Simulation summary

Formula  Symmetry  Case  Functional  Remark  Result  measured
HgCu3Te4  P-43m, No. 215  -  PBEsol  -  mean atomic volume 23.2 Å³ per atom  -
Cu2B2S3Se  Pc, No. 7  uniaxially strained by -1.5% along [100]  HSE06  -  photon energy at which the absorption coefficient reaches 10 μm⁻¹ 3.747 eV; reflectance at 589 nm 23.37 %; index of refraction at 589 nm 2.872; k (589 nm) 0.000; index of refraction at 193 nm 2.122; k (193 nm) 1.536  -
Ag2FeSnS4  Fmm2  -  PBEsol  -  mean atomic volume 21.8 Å³ per atom  Ag2FeSnS4 (I-42m): volume = 22.57 Å³/atom (diffraction)
PtCoNb6  Pm-3, No. 200  -  PBEsol  -  DOS near EF (about ±0.2 eV) 1.017 states/eV per atom; degree of spin polarisation around EF 10.33 %; maximum site-projected spin moment 0.546 μ_B  -
MoSeTe  Cm, No. 8  -1.5% isotropic strain within the (100) plane  LDA  doubtful  harmonic average of the effective mass of holes over crystal directions 1.623 mₑ  -
BiInCsH  P3m1, No. 156  +2% (0001) biaxial strain, out-of-plane dimension fixed  sX-LDA  doubtful: the gap is so narrow that the bands may be crossed or inverted  theoretical electronic band gap 0.02 eV  -
Ga3CuAgNi3  Pmm2, No. 25  8 GPa  LDA  -  DOS near EF (about ±0.2 eV) 0.464 states/eV per atom  -
Sr2MnF6  Cmce  -  PBEsol  -  mean atomic volume 15.0 Å³ per atom  -
chalcostibite CuSbS2  Pnma  -  AK13  -  theoretical Eg (direct) 1.263 eV  smallest direct gap = 1.41 eV (orthorhombic chalcostibite, powder, UV-VIS-NIR diffuse reflectance)
AlIn2As2Sb  P-3m1, No. 164  -  PET-OMat-S (machine-learned potential)  -  mean atomic volume 23.6 Å³ per atom  -
L10 IrV  P4/mmm, No. 123  -  PBEsol+DMFT  -  maximum long-time d-shell magnetic moment in the paramagnetic phase 0.293 μ_B; largest instantaneous d-shell moment m_inst 1.861 μ_B; effective mass enhancement 1.254  -
PbInTi4N2  P-6m2, No. 187  -1.2% isotropic strain within the (0001) plane  r2SCAN  -  mean atomic volume 14.7 Å³ per atom  -